First-principles data

Q: What does SCAN+rVV10 give for sulfurous anhydride (space group P212121) (at 4 GPa)?
A: The volume is 13.4 Å3/atom.
When SO2 (Aea2) at ambient pressure is measured, the volume is 18.45 Å³/atom (143 K, diffraction).

Task: estimate the PET-OMat-S (machine-learned potential) result for 4H-ZnS (space group P63mc) (+3.6% biaxial strain in the (0001) plane).
Answer: volume 21.3 Å3/atom
Experimentally, unstrained ZnS (4-layer polytype, P63mc) has a volume of 19.81 Å³/atom (diffraction).

Task: estimate the SG4 result for CsLiSnBr4Cl2 (space group C2) (-2% biaxial strain in the (001) plane).
Answer: volume 35.0 Å3/atom

Q: What does DFT-PBEsol give for GaAl2As2Sb (space group I-4m2) (+2.25% uniaxial strain along [100])?
A: The volume is 25.2 Å3/atom.

Q: What does DFT-PBEsol give for Ca4NBiTe (space group Cmcm)?
A: The volume is 25.8 Å3/atom.

Task: estimate the MACE-MPA-0 (machine-learned potential) result for wolframite-type magnesium molybdate (at 2 GPa).
Answer: volume 11.2 Å3/atom
In the lab, MgMoO4 (C2/m) at ambient pressure shows a volume of 13.23 Å³/atom (293 K, diffraction).

Task: estimate the r2SCAN+D3(BJ) result for In3Ga3SSe5 (space group Cm) (+1.5% biaxial strain in the (001) plane).
Answer: volume 27.3 Å3/atom

Task: estimate the DFT-PBEsol result for BaP3 (space group C2/m) (+2% biaxial strain in the (100) plane).
Answer: volume 24.4 Å3/atom

Task: estimate the PET-OMat-S (machine-learned potential) result for La2GaSn2Ge (space group P-6m2).
Answer: volume 27.3 Å3/atom

Q: What does hybrid DFT (HSE06) give for potassium tellurate(VI) (space group I4/mmm)?
A: The volume is 14.9 Å3/atom.
When K2TeO4 (Pnma) is measured, the volume is 18.52 Å³/atom (diffraction).

Task: estimate the hybrid DFT (HSE06) result for Ta3IrNi2 (space group P4/mmm).
Answer: volume 14.7 Å3/atom

Task: estimate the DFT (r2SCAN) result for titanium(III) nitride (space group P63/mmc) (started as wurtzite).
Answer: volume 11.1 Å3/atom
When TiN (Fm-3m) is measured, the volume is 9.51 Å³/atom (diffraction).

Q: What does PET-OMat-S+D3(BJ) (machine-learned potential) give for InGaSSe (space group P3m1)?
A: The volume is 25.1 Å3/atom.

Task: estimate the DFT (r2SCAN) result for Sc3As2S (space group Immm).
Answer: volume 19.6 Å3/atom

Q: What does DFT (LDA) give for PbBrI (space group R-3m) (+2% biaxial strain in the (0001) plane)?
A: The volume is 36.2 Å3/atom.

Task: estimate the DFT (r2SCAN) result for Al2BAs3 (space group P3m1) (-1% uniaxial strain along [0001]).
Answer: volume 19.8 Å3/atom

Task: estimate the r2SCAN+rVV10 result for Ti2AgGa (space group Fm-3m).
Answer: volume 16.3 Å3/atom

Task: estimate the DFT (r2SCAN) result for zinc metatitanate (space group Cmc21).
Answer: volume 10.5 Å3/atom

Q: What does DFT-PBEsol give for elemental rubidium (space group Fddd)?
A: The volume is 90.2 Å3/atom.
In the lab, Rb (Im-3m) shows a volume of 88.14 Å³/atom (77 K, diffraction).

Task: estimate the DFT (LDA) result for Sc2YAl2N5 (space group R3m).
Answer: volume 10.4 Å3/atom

Q: What does DFT-PBEsol give for MAX-phase niobium gallium carbide (+0.8% biaxial strain in the (10-10) plane)?
A: The volume is 14.3 Å3/atom.

Task: estimate the PET-MAD-S 1.6 (machine-learned potential) result for Ga2Al2PSb3 (space group P3m1).
Answer: volume 26.8 Å3/atom

Q: What does DFT (r2SCAN) give for TiIrCu2 (space group P4/mmm)?
A: The volume is 13.2 Å3/atom.

Task: estimate the hybrid DFT (HSE06) result for ScIrGa (space group P-6m2).
Answer: volume 16.7 Å3/atom